Calculated properties

| Crystal | Space group | Case | expt. | Theory | Remark | Result |
|---|---|---|---|---|---|---|
| Ba₂BiAlO₆ | P2₁/m, #11 | - | - | hybrid DFT (HSE06) | - | calculated E_gap 2.43 eV |
| Sc₅Pt₃ | P6₃/mcm, #193 | - | - | DFT (r2SCAN) | - | E_form -1.09 eV per atom |
| Ag5AlS4 | I-4 | - | - | DFT (r2SCAN) | - | crystal density 5.81 g/cc; energy above the convex hull of competing phases -6 meV/atom; cohesive energy of the solid 3.42 eV per atom |
| Ba5Sr3Ca8Si8 | P4mm | - | - | an optimally tuned hybrid (PBE-based) | - | SR exact-exchange weight from optimal tuning 14.4 %; spread of the Wannier function used for tuning 5.70 Å² |
| NiPtP₆ | C2/m, #12 | - | - | DFT (r2SCAN) | - | volume 15.9 Å3/atom |
| Sn₂Nb₂O₇ | Cc, #9 | - | - | r2SCAN+rVV10 | - | E_form -2.34 eV per atom |
| Sc₄InN₅ | I4/m, #87 | - | - | DFT (r2SCAN) | - | crystal density 5.21 g/cc; energy above the convex hull of competing phases 59 meV/atom; cohesive energy of the solid 5.94 eV per atom |
| CaLaLuHfO6 | Pc | (100) surface | - | DFT (r2SCAN) | - | surface energy 1.32 J/m2 |
| Nd4TeSe5 | P21/m | - | - | r2SCAN+rVV10 | - | bulk modulus 69 GPa |
| Hf4N5 | I4/m | (001) surface | - | DFT (r2SCAN) | - | surface energy 1.40 J/m2 |
| Ta24Os5Ir3 | Im-3 | (100) surface | - | DFT-PBEsol | - | surface energy 3.20 J/m2 |
| rock-salt HfN | Fm-3m | compare: structure | - | RPBE against the same structure relaxed again | - | RPBE energy relative to the lower-energy structure reported for its trial 24 meV/atom |
| BiTi₆S₁₃Cl | R3, #146 | - | - | HSE06+D3 | - | crystal density 3.54 g/cc; energy above the convex hull of competing phases 108 meV/atom |
| molybdenum iron boride (2 0 1) | P4/mbm, #127 | - | - | DFT (r2SCAN) | - | vacuum work function 4.77 eV |
| GeSi₄C₅ | P6₃mc, #186 | - | - | r2SCAN+rVV10 | - | magnetization M 0.00 μ_B/atom |
| LaCuSi | I41md | - | - | DFT (r2SCAN) | - | bulk modulus 86 GPa |
| Cu₂CdIn₂Se₅ | Cm, #8 | - | - | the study of doping limits (r2SCAN+rVV10, against HSE06's band edges) | - | upper limit of the Fermi level under n-type doping, measured down from the CBM -0.13 eV; Fermi-level limit for hole doping, measured upward from the top of the valence band 0.04 eV |
| MgPt₃ (1 1 6) | I4/mmm, #139 | - | - | r2SCAN+rVV10 | - | vacuum work function 4.86 eV |
| K₄BaCu₆O₁₂ | Cmmm, #65 | - | - | r2SCAN+U | - | mean surface energy of the equilibrium morphology 0.37 J/m2; area fraction of the dominant facet family in the Wulff shape 68 %; equilibrium crystal shape (ECS) flatness 1.68; elongation of the equilibrium morphology 2.59; degree of sphericity of the equilibrium crystal habit 0.74; 5 nm particle formation energy -1.144 eV per atom |
| Cs₂NaAcH₆ | Fm3̄m, #225 | - | - | an estimate of Ce³⁺'s light (PBEsol ΔSCF and a learned potential's force constants, scaled to measurement) | in a strongly distorted host | estimated Ce³⁺ 5d–4f photoluminescence (PL) energy 1.89 eV |
| HgHfO₃ | P1̄, #2 | - | - | hybrid DFT (HSE06) | - | E_form -2.27 eV per atom |
| La₃MgO (1 0 0) | Pm3̄m, #221 | - | - | r2SCAN+rVV10 | - | surface energy 0.99 J/m2 |
| B19 WIr | Pmma | - | volume = 14.78 Å³/atom (diffraction) | DFT (r2SCAN) | - | volume 14.9 Å3/atom |
| Ti₆C₅Sb | P6₃/mmc, #194 | - | - | DFT (r2SCAN) | - | G-modulus 141 GPa; Young's modulus 346 GPa |